{"compound": "InBP2", "space_group": "P-4m2, No. 115", "system": "Sn replacing In, substituted fraction x = 1/8", "method": "DFT (r2SCAN)", "remark": "doubtful: it includes the strain energy of another functional's geometry", "substitution energy [eV]": 1.31}
{"compound": "Pd2Si", "space_group": "I4/mmm, No. 139", "system": "neutral Si-on-Pd antisite defect, (001)-oriented, in-plane biaxial strain of +1.5%, supercell size 24 atoms", "method": "DFT (PBEsol)", "average outward movement of the atoms coordinating the defect site [Å]": -0.003, "greatest distance moved by any host atom [Å]": 0.052}
{"compound": "CuI", "space_group": "P3m1", "system": "sheet, 2 layers", "method": "PET-MAD-S 1.6+D3(BJ) (machine-learned potential)", "energy of cleavage [J m⁻²]": 0.32}
{"compound": "WVS2Se2", "space_group": "P3m1, No. 156", "system": "neutral Se-on-W antisite defect, 24-atom supercell, referenced to the pure elements", "method": "vdW-DF-cx", "remark": "doubtful: it includes the strain energy of another functional's geometry", "E_f [eV]": 5.36}
{"compound": "AlTaO4", "space_group": "C2/m", "system": "(110) surface, 7.2 Å film", "method": "DFT (PBE)", "ionization potential (IP) [eV]": 7.21}
{"compound": "Al2InGaTeSe3", "space_group": "Cm", "method": "PET-OMAD-S+D3(BJ) (machine-learned potential)", "E_form [eV/atom]": -0.46}
{"compound": "FeNi2B3", "space_group": "C2/m, No. 12", "method": "PET-OMat-S (machine-learned potential)", "Voigt–Reuss–Hill shear modulus [GPa]": 121.4, "E_Hill [GPa]": 316.0, "maximum zone-centre vibrational frequency of the computational cell [cm^-1]": 751.2}
{"compound": "ZnSiN2", "space_group": "R3m", "method": "optB88-vdW", "me* [m_0]": 0.22}
{"compound": "CoNiAl2(110)", "space_group": "P4/mmm, No. 123", "system": "6.1 Å slab", "method": "MEAM (force field)", "surface energy σ [J m⁻²]": 1.49}
{"compound": "CoCu4", "space_group": "C2/m", "system": "(100) surface, 7.3 Å film", "method": "MEAM (force field)", "surface energy σ [J m⁻²]": 1.44}
{"compound": "In2GaSe2S", "space_group": "Cm, No. 8", "method": "PBE+D3(BJ)", "volume [Å3/atom]": 26.8}
{"compound": "Li2CdSiO4", "space_group": "C222_1, No. 20", "method": "MACE-MPA-0+D3(BJ) (machine-learned potential)", "Voigt–Reuss–Hill shear modulus [GPa]": 32.77, "E_Hill [GPa]": 86.50, "maximum zone-centre vibrational frequency of the computational cell [cm^-1]": 883.0}
{"compound": "K2NO8I", "space_group": "I-4m2, No. 119", "method": "MACE-MPA-0 (machine-learned potential)", "volume [Å3/atom]": 19.6}
{"compound": "GeSb2Se2Te2", "space_group": "R3m, No. 160", "system": "freestanding sheet, thickness 1 layer", "method": "HSEsol", "remark": "doubtful", "calculated Eg (direct) [eV]": 0.475}
{"compound": "Pd(001)", "system": "7.8 Å slab", "method": "DFT (r2SCAN)", "work function [eV]": 5.08, "expt.": "Pd (Fm-3m): work function 5 eV (polycrystal, preferred literature value)"}
{"compound": "ScSb3Se2Te4", "space_group": "Pm", "method": "PBE+D3(BJ)", "calculated Eg (direct) [eV]": 0.619}
{"compound": "HfNi4As2", "space_group": "P4_2/mnm, No. 136", "method": "DFT (r2SCAN)", "a [Å]": 6.992, "cell length c [Å]": 3.724}
{"compound": "rutile GeO2", "space_group": "P42/mnm", "method": "DFT (r2SCAN)", "volume [Å3/atom]": 9.3, "expt.": "volume 9.20 Å³/atom (diffraction)"}
{"compound": "Bi", "system": "(11-20) surface slab, thickness of about 12 Å, with substitution of the outermost Bi by Sb", "method": "DFT-LDA", "work function [eV]": 4.75}
{"compound": "YNi3Rh2", "space_group": "P6/mmm, No. 191", "method": "DFT (PBEsol)", "volume [Å3/atom]": 14.4}
{"compound": "In3Ga2AlP6", "space_group": "P3m1", "method": "DFT (PBEsol)", "E_form [eV/atom]": -0.30}
{"compound": "ordered Mo0.75W0.25Se2", "system": "freestanding sheet", "method": "DFT (PBEsol)", "average nearest-neighbor distance ⟨dNN⟩ [Å]": 2.515, "thickness t measured between outermost atomic centres [Å]": 3.333, "a [Å]": 6.533, "average distance from Mo to its 6 nearest neighbors [Å]": 2.516, "average distance from W to its 6 nearest neighbors [Å]": 2.519}
{"compound": "AlAs", "system": "neutral Al-on-As antisite defect, simulation box of 32 atoms", "method": "DFT-LDA", "remark": "doubtful: the moment doesn't fit the electron count, so bands are partly filled on this k-mesh", "total spin magnetic moment of the cell [Bohr magnetons]": 0.885, "largest atomic spin magnetic moment [Bohr magnetons]": 0.086}
{"compound": "Nb2CN", "space_group": "Pmmn", "system": "(001) surface, 12.5 Å film", "method": "DFT (PBEsol)", "density of electronic states g(E) within roughly 0.2 eV on either side of the Fermi level [states/eV per atom]": 0.448}